Calculated properties

Experiment gives YAl3 (P63/mmc) a formation enthalpy of -185.6 kJ/mol (Calvet calorimetry).
Task: estimate the PET-OMat-S (machine-learned potential) result for D019 YAl$_{3}$.
Answer: ΔE$_{f}$ -0.44 eV/atom

Task: estimate the r2SCAN result for orthorhombic PbMg$_{4}$Se$_{5}$ (space group No. 44) (remark: doubtful).
Answer: directional harmonic mean hole mass ⟨1/m$_{h}$*⟩⁻¹ 2.253 m_0

Task: estimate the rVV10 result for rhombohedral Fr$_{4}$ZnAs$_{2}$ (space group No. 166).
Answer: lowest zone-center optical phonon frequency (negative if imaginary) 23.61 1/cm

Task: estimate the PBEsol result for tetragonal Al$_{4}$NP$_{2}$Sb (space group No. 115).
Answer: Voigt–Reuss–Hill shear modulus 41.82 GPa, Hill Young's modulus E$_{H}$ 108.5 GPa, C$_{11}$ 158.5 GPa, C$_{12}$ 60.97 GPa, C$_{13}$ 67.98 GPa and C$_{33}$ 106.1 GPa

Q: What does LDA give for orthorhombic TaRhIrAl (space group No. 47)?
A: The average volume per atom is 14.6 Å³/atom.

Task: estimate the PBEsol+D3 result for monoclinic LiH$_{3}$S$_{2}$ (space group No. 12) (remark: doubtful).
Answer: directional harmonic mean hole mass ⟨1/m$_{h}$*⟩⁻¹ 1.097 m_0

Task: estimate the HSE06 result for monoclinic Au$_{3}$Co$_{2}$NiO$_{6}$ (space group No. 12) (remark: not the ground state; doubtful: the cell and its end members may not have kept one structure).
Answer: enthalpy of mixing ΔH$_{mix}$ from the R$\bar{3}$m end members AuCoO$_{2}$ and AuNiO$_{2}$ -34.98 meV atom⁻¹

Q: What does PBEsol give for cubic Ti$_{2}$RuRh (space group No. 225)?
A: The e-ph coupling constant is 0.661 and the electron mean free path (EMFP) at 300 K is 3.362 nm.

Task: estimate the PBEsol+DMFT result for cubic Fe$_{3}$Al (space group No. 225).
Answer: maximum dynamically screened moment of a d shell in the paramagnetic state 2.294 Bohr magnetons and max. d-shell μ$_{inst}$ 2.597 Bohr magnetons

Q: What does mBEEF give for Ag7In (space group Fm-3m)?
A: The calculated band gap is 0.00 eV.

Q: What does SevenNet-0 (machine-learned potential) give for tetragonal Ag$_{2}$ZnPbO$_{4}$ (space group No. 82)?
A: The ΔE$_{f}$ is -0.65 eV/atom.

Task: estimate the r2SCAN result for tetragonal ordered AlAs$_{0.4}$Sb$_{0.6}$ (space group No. 119) ((001) biaxial strain, ε = +1%).
Answer: calculated minimum direct band gap 1.136 eV

Task: estimate the PET-MAD-S 1.6 (machine-learned potential) result for orthorhombic La$_{2}$PdSi$_{3}$ (space group No. 25) ((001) biaxial strain, ε = +2%).
Answer: average volume per atom 22.6 Å³/atom

Task: estimate the PET-OMat-S (machine-learned potential) result for rhombohedral ZrTi$_{2}$B$_{6}$ (space group No. 166).
Answer: lowest zone-center optical phonon frequency (negative if imaginary) 274.9 1/cm

Task: estimate the HISS result for CrB-type ScSi (space group Cmcm) (-3% uniaxial strain along [010], other dimensions held).
Answer: lowest zone-center optical phonon frequency (negative if imaginary) 209.9 1/cm

Task: estimate the PET-OMAD-S (machine-learned potential) result for ScZr2ZnCu2Al3 (space group Amm2).
Answer: K$_{0}$ 105 GPa

Task: estimate the PBEsol+D3 result for tetragonal ordered Mg$_{0.6}$Cd$_{0.4}$Se (space group No. 119).
Answer: average volume per atom 26.6 Å³/atom

Q: What does LDA give for orthorhombic Si$_{2}$CSn (space group No. 42) (remark: doubtful: it includes the strain energy of another functional's geometry)?
A: The ΔE$_{f}$ is 0.41 eV/atom.

Q: What does HSE06 give for orthorhombic ordered AlP$_{0.75}$As$_{0.25}$ (space group No. 38) ((010) biaxial strain, ε = -1.5%)?
A: The calculated band gap is 1.92 eV.

Task: estimate the PBEsol result for monoclinic Zn$_{2}$Sn$_{2}$S$_{3}$Se (space group No. 8).
Answer: average volume per atom 24.7 Å³/atom

Q: What does r2SCAN give for PdAuAgGa (space group I-4m2)?
A: The ΔE$_{f}$ is -0.22 eV/atom.

Task: estimate the HSE06 result for cubic BaMg$_{4}$La (space group No. 216).
Answer: lowest zone-center optical phonon frequency (negative if imaginary) 74.94 1/cm

Task: estimate the PET-OMAD-S (machine-learned potential) result for InAl4SbAs4 (space group R3m) (+1% biaxial strain in the (11-20) plane, other dimensions held).
Answer: strain energy 2.181 meV atom⁻¹ and avg. in-plane stress (+ = tension) 1.375 GPa

Task: estimate the PBEsol result for Rb2VCl3F (space group Immm) (remark: not the ground state).
Answer: ΔE$_{f}$ -1.89 eV/atom

Q: What does rev-vdW-DF2 give for hexagonal La$_{2}$Pd$_{2}$GaAs (space group No. 187)?
A: The average volume per atom is 23.1 Å³/atom.

Task: estimate the HSE03 result for monoclinic Au$_{10}$ZnAg (space group No. 12).
Answer: calculated band gap 0.00 eV

Task: estimate the optB88-vdW result for trigonal ZrSi$_{2}$C$_{3}$ (space group No. 156).
Answer: ΔE$_{f}$ -0.14 eV/atom

Q: What does r2SCAN give for trigonal TlCdRhCl$_{6}$ (space group No. 149) (+1% equibiaxial strain in (10$\bar{1}$0), other strain components zero)?
A: The strain energy is 0.814 meV atom⁻¹ and the avg. in-plane stress (+ = tension) is 0.447 GPa.

Task: estimate the PBEsol result for monoclinic NaLa$_{2}$AgTe$_{4}$ (space group No. 10).
Answer: average volume per atom 31.4 Å³/atom

Measurements on CuInSe2 (I-42d) find a Poisson's ratio of 0.35 (polycrystal, 295 K, from pulse-echo speeds of sound), a longitudinal speed of sound of 3.77 km/s (diamond-like, literature experiment), a transverse speed of sound of 2.1 km/s (diamond-like, literature experiment) and a Debye temperature of 243.7 K (polycrystal, from elastic constants, pulse-echo overlap sound velocities).
Q: What does PET-OMAD-S (machine-learned potential) give for chalcopyrite CuInSe$_{2}$ (space group No. 122)?
A: The C$_{44}$ is 29.99 GPa, the VRH Poisson's ratio is 0.350, the speed of sound (longitudinal, polycrystalline) is 3.871 km s⁻¹, the S-wave velocity of the polycrystalline material is 1.859 km s⁻¹ and the Debye temperature from elastic constants is 215.5 K.

Task: estimate the SevenNet-l3i5 (machine-learned potential) result for cubic TaRuCoZn (space group No. 216).
Answer: K$_{0}$ 240 GPa

Q: What does r2SCAN give for monoclinic Pb$_{2}$HgSn$_{3}$Se$_{6}$ (space group No. 12)?
A: The ΔE$_{f}$ is -0.45 eV/atom.